First-principles data

Co3IrCr3C7 in Cmcm was studied in DFT-PBE, where its mean atomic volume equals 9.6 Å3/atom.
Within DFT-PBEsol, Pd2Ge in P63/mmc (at 10 GPa) is found to have a density of states within about 0.2 eV of the Fermi energy of 0.462 states/eV per atom.
LuFe2O4 in R-3m (↑↓↑↓ spin stacking of (10-10) planes) was studied in optB88-vdW (remark: doubtful: it includes the strain energy of another functional's geometry), where its E − E_FM (reference started ferromagnetic) equals -151.3 meV per Fe atom.
MoP in P-6m2 was studied in DFT-PBEsol, where its density of states within about 0.2 eV of the Fermi energy equals 0.385 states/eV per atom and its mean Fermi velocity ⟨v_F⟩ equals 6.294 10⁵ m/s.
A two-dimensional crystal of ZrPtS2Se2 was studied in DFT-r2SCAN (remark: doubtful), where its ionization potential equals 5.76 eV.
Within HSE06@PBE, CuPt-ordered InAlP2 in R3m (+2.25% uniaxial strain along [11-20], other dimensions held) is found to have a calculated minimum vertical band gap of 1.972 eV. In the lab, In0.5Al0.5P (zincblende random alloy, F-43m) shows a smallest direct gap of 2.6 eV (film, low-temperature optical absorption).
Within PET-OMat-S (machine-learned potential), Ti2IrNiSi4 in Pm is found to have a mean atomic volume of 14.0 Å3/atom.
Within DFT (LDA), In2GaSe2S2 in P3m1 (at 4 GPa) is found to have a mean atomic volume of 22.8 Å3/atom.
Within PET-MAD-S 1.6 (machine-learned potential), Ga2BC2 in I4/mmm is found to have a ΔH_f of 0.63 eV per atom.
ZrTi3Si4 in Cmc21 (biaxial ε_∥ = +1.5%, (100) plane) was studied in DFT-r2SCAN, where its calculated energy gap equals 0.00 eV.
V2Pt3SSe9 in P3m1 (shear strain of +1.5% between the [0001] and [1-100] directions) was studied in PBE+D3(BJ), where its magnetization M equals 0.17 Bohr magnetons per atom.
ZrNiSi2 in Pmn21 (-1.5% uniaxial strain along [001]) was studied in DFT-PBE, where its mean atomic volume equals 14.4 Å3/atom.
cubic SrHfO3 in Pm-3m was studied in DFT-PBEsol, where its lowest zone-center optical phonon frequency (negative if imaginary) equals -47.44 1/cm.
Within DFT-PBEsol, Cs4CdPb3Br12 in Im-3m (remark: doubtful) is found to have a harmonic mean of the directional hole effective masses of 0.294 m_e.
tetragonal CrB in I41/amd (-1.5% strain along [100], no Poisson relaxation) was studied in DFT-PBEsol, where its mean nearest-neighbour distance equals 1.942 Å, its shortest B–neighbor distance in the first coordination shell equals 1.754 Å and its maximum first-shell bond length around boron equals 1.768 Å.
In4AlN3Sb2 in Cm was studied in PET-OMat-S (machine-learned potential) (remark: doubtful: it relaxed to a cell whose proportions differ from the given one's by over 8%; without LO-TO splitting), where its ω_max(Γ) equals 661 1/cm.
SnGeTe2 in Cm was studied in DFT-PBEsol, where its calculated energy gap equals 0.23 eV.
Li7NbAs4 in C2/c was studied in DFT-r2SCAN, where its electron effective mass m* equals 0.94 m_e.
Within DFT-PBE, CoZr3Ni2Si3 in P3m1 (biaxial ε_∥ = -2%, (0001) plane) is found to have a mean atomic volume of 16.5 Å3/atom.
Within DFT-HSE06, AuFeOTe in Cmme is found to have a max. atomic spin moment m_s of 3.455 Bohr magnetons.
Within DFT-PBEsol, CsCuO in Cmcm is found to have a ΔH_f of -1.00 eV per atom.
Within DFT-PBE, ScAlO3 in R3m is found to have a mean atomic volume of 10.6 Å3/atom. Experimentally, ScAlO3 (Pnma) has a volume of 9.30 Å³/atom (293 K, diffraction).
Within HSE03, pyrite-type PdS2 in Pa-3 is found to have a calculated energy gap of 0.00 eV. Experiment gives PdS2 (Pbca) a band gap of 0.7 eV.
GaAlO3 in R-3 was studied in DFT-PBEsol, where its mean atomic volume equals 9.1 Å3/atom.